Computed values

Compound, Space group, Case, Theory, V/N [Å³ per atom], lab value
phenacite-type Ge3N4, -, -, GGA-PBEsol, 12.4, -
magnesium cadmium zinc telluride (MgCdZnTe3), #156, -, PET-OMAD-S (machine-learned potential), 31.8, -
YAlO3, R32, -2% uniaxial strain along [0001], SCAN, 11.2, unstrained YAlO3 (P63/mmc): volume = 12.34 Å³/atom (diffraction)
Ga4PAs3, #38, -, GGA-PBEsol, 22.0, -
WGeSi, Cm, +2% uniaxial strain along [010], MACE-MPA-0 (machine-learned potential), 14.6, -
SnPb2SeTe2, Imm2, -, GGA-PBE, 33.5, -
magnesium zinc oxide (Mg5ZnO6), #65, -0.5% isotropic strain within the (001) plane, DFT-LDA, 9.2, -
Hf2S3Se, Imm2, -, r2SCAN+D3(BJ), 22.8, -
Al4P3N, #38, -, GGA-PBE, 17.9, -
LuBiAl2O6, P4/mmm, -, GGA-PBE, 10.6, -
AuCuNiSn, Pmn21, +0.5% uniaxial strain along [001], PET-OMat-S (machine-learned potential), 15.4, -
BaSrHf2O6, P4/mmm, +0.8% uniaxial strain along [100], CHGNet 0.3.0+D3(BJ) (machine-learned potential), 14.4, -
ilmenite FeTiO3, -, +3% isotropic strain within the (0001) plane, GGA-PBE, 10.9, unstrained FeTiO3 (R-3): volume = 10.53 Å³/atom (diffraction)
intermetallic AuIn2, #225, -, GGA-PBE, 24.9, volume = 22.91 Å³/atom (diffraction)
Hg2SSe, #115, -, PBE+D4, 27.9, -
weberite-type TaY3O7, #20, -3% isotropic strain within the (001) plane, MACE-MPA-0 (machine-learned potential), 13.2, unstrained TaY3O7 (C2221): volume = 13.17 Å³/atom (diffraction)
intermetallic TaNbW2Mo2, #38, -, PET-OMAD-S (machine-learned potential), 16.1, -
indium aluminum phosphide (InAl5P6), #8, uniaxial strain ∥ [010]: -2%, GFN1-xTB (tight binding), 22.1, -
zinc lanthanum scandium oxide (ZnLaScO4), #107, -, GGA-PBEsol, 12.5, -
Sb2S3, R-3m, -, PBE+D3(BJ), 23.6, Sb2S3 (Pnma): volume = 24.30 Å³/atom (diffraction)
strontium manganese vanadium oxide (Sr2MnVO6), #123, -, PET-OMat-S (machine-learned potential), 11.9, -
bismuth ruthenium aluminum oxide (Bi2RuAlO6), #87, -, DFT-LDA, 11.1, -
Sn4SSe7, #5, -, r²SCAN, 32.1, -
TiCaAsBr, #25, -, PET-OMat-S (machine-learned potential), 24.0, -